DFT results

crystal & space group & system & method & remark & result & measured \\
\hline
wurtzite MgO & P63mc & at 3 GPa & SCAN & - & CBM effective mass 0.38 m_0 & - \\
Co$_2$MnPb$_2$Ru & P$\bar{3}$m1, No. 164 & uniaxial [1$\bar{1}$00] strain of -0.75% & revPBE & - & total magnetic moment per atom 0.94 μB/atom & - \\
ZrGeSiO6 & P2 & at 5 GPa & PBEsol & doubtful & m$_h$* (harmonic average over directions) 2.644 m_0 & - \\
AlAsGaSb & R3m, No. 160 & ε$_{biax}$ = -2% in the (0001) plane & PBE+D3(BJ) & without LO-TO splitting & highest optical phonon frequency at Γ 366 1/cm & - \\
Al$_5$CuNi & Cm, No. 8 & - & r2SCAN & - & E$_{form}$ -0.22 eV atom⁻¹ & - \\
Ca$_5$Si$_3$ & I4/mcm, No. 140 & - & LDA & - & E$_{form}$ -0.52 eV atom⁻¹ & formation enthalpy -442 kJ/mol (give or take 0.036, at 298 K, from vapour pressures by Knudsen effusion) \\
CaO$_3$Zr & P3m1, No. 156 & ε$_{biax}$ = +2% in the (0001) plane & GLLB-SC & - & calculated E$_{gap}$ 6.47 eV & - \\
Ga$_2$Sr & P6/mmm, No. 191 & at the lattice parameters of CaGa$_2$ & r2SCAN & doubtful: it relaxed to a cell whose proportions differ from the given one's by over 8% & DOS near E$_F$ (about ±0.2 eV) 0.492 states/eV per atom; average v$_F$ 4.798 10⁵ m/s & - \\
ordered Sn$_{0.5}$Si$_{0.5}$O$_2$ & Cmmm, No. 65 & uniaxial [100] strain of +1%, laterally clamped & HSE06@PBE & - & calculated E$_{gap}$ 3.52 eV & - \\
B2 MgSc & Pm-3m & started as CsCl type & LDA & - & calculated E$_{gap}$ 0.00 eV & - \\
Fe$_5$Mn$_3$Sc$_4$ & P6$_3$/mmc, No. 194 & - & PBE & - & E$_{form}$ -0.21 eV atom⁻¹ & - \\
AlVAs2Br2 & I-4m2 & +2% biaxial strain in the (001) plane & PBEsol & doubtful & lattice constant a 5.069 Å; unit-cell parameter c 10.57 Å; theoretical density 4.738 g/cc; avg. NN distance r$_{NN}$ 2.532 Å; shortest V–neighbor distance in the first coordination shell 2.537 Å; maximum first-shell V–neighbour separation r$_{max}$ 2.549 Å & - \\
CaGaGeH & P3m1, No. 156 & ε$_{biax}$ = +2% in the (0001) plane & PBEsol & doubtful: the gap is so narrow that the bands may be crossed or inverted & calculated E$_g$ (direct) 0.388 eV & - \\
hexagonal-diamond Ge & - & uniaxial [11$\bar{2}$0] strain of +1.6% & r2SCAN & without LO-TO splitting & highest optical phonon frequency at Γ 297 1/cm & unstrained Ge (4-layer polytype, P63/mmc): highest zone-centre phonon 299 cm⁻¹ (powder, Raman) \\
Al$_5$InN$_6$ & Cm, No. 8 & ε$_{biax}$ = +1.2% in the (100) plane & r2SCAN & - & lattice constant a 11.55 Å; b lattice parameter 3.204 Å; unit-cell parameter c 7.623 Å; theoretical density 4.072 g/cc; avg. NN distance r$_{NN}$ 1.911 Å; shortest In–neighbor distance in the first coordination shell 2.097 Å & - \\
GeSi3O8 & C2 & -0.5% biaxial strain in the (001) plane & HSE06@PBE & - & calculated E$_{gap}$ 6.59 eV & - \\
rutile O$_2$Ti & P4$_2$/mnm, No. 136 & - & AM05 & - & lowest zone-center optical phonon frequency (negative if imaginary) -53.72 1/cm & - \\
AlO$_3$Sc & R3, No. 146 & R3 chemical order, 50% hetero-pairs & rigid-ion Morse (force field) & - & volume per atom 10.1 Å3/atom & AlO3Sc (Pnma): volume 9.30 Å³/atom (293 K, diffraction) \\
SSe$_3$TeZn$_5$ & Imm2, No. 44 & - & PBE & - & polycrystalline shear modulus in the Voigt-Reuss-Hill approximation 26.90 GPa; modulus of elasticity (Hill average) 69.47 GPa; ν$_H$ 0.291; polycrystalline longitudinal elastic wave velocity v$_l$ 4.268 km s⁻¹; polycrystalline transverse sound velocity 2.317 km s⁻¹ & - \\
Be2Ir4GaAl & R-3m & +1.6% biaxial strain in the (0001) plane & LDA & - & DOS near E$_F$ (about ±0.2 eV) 0.281 states/eV per atom & - \\
C$_3$Lu$_2$ & I$\bar{4}$3d, No. 220 & at the lattice parameters of La$_2$C$_3$ & r2SCAN & - & calculated E$_{gap}$ 0.00 eV & unstrained C3Lu2 (Pu2C3 type, I-43d): band gap 0 eV (a metal, no gap) \\
face-centered cubic Co & - & - & PBE & - & lattice constant a 3.514 Å; theoretical density 9.020 g/cc; avg. NN distance r$_{NN}$ 2.485 Å; shortest Co–neighbor distance in the first coordination shell 2.485 Å; maximum first-shell Co–neighbour separation r$_{max}$ 2.485 Å & a = 3.552 Å (β, fcc, 298 K), density 8.7 g/cm³ (β, fcc (A1), 291 K) \\
BiO$_4$Ta & I4$_1$/a, No. 88 & - & PBEsol & - & E$_{form}$ -2.21 eV atom⁻¹ & - \\
Al$_2$GaInO$_6$ & Cm, No. 8 & ε$_{biax}$ = -0.5% in the (001) plane & LDA & - & m$_h$* (harmonic average over directions) 1.081 m_0; energy relative to the unstrained structure 0.344 meV atom⁻¹; average in-plane stress (σ$_{xx}$ + σ$_{yy}$)/2 (tensile > 0) -0.817 GPa & - \\